Calculated properties

Compound & Symmetry & Theory & Result \\
\hline
HgMnTeO6 & P312 & a Pourbaix diagram (r2SCAN+U, with tabulated energies of ions and oxides) & maximum percentage of non-O, non-H atoms lost to dissolution or gas evolution at pH 0 from 1.23 to 1.8 V 100 %; volume ratio of oxygen-containing solid products to the parent phase at its least stable potential between 1.23 and 1.8 V at pH 0 0.0 \\
MnNbO4 & I41md & a Pourbaix diagram (r2SCAN+U, with tabulated energies of ions and oxides) & maximum percentage of non-O, non-H atoms lost to dissolution or gas evolution at pH 0 from 1.23 to 1.8 V 50 %; volume ratio of oxygen-containing solid products to the parent phase at its least stable potential between 1.23 and 1.8 V at pH 0 0.6; highest energy above the Pourbaix hull at pH 0 for potentials from 1.23 to 1.8 V 0.26 eV per atom \\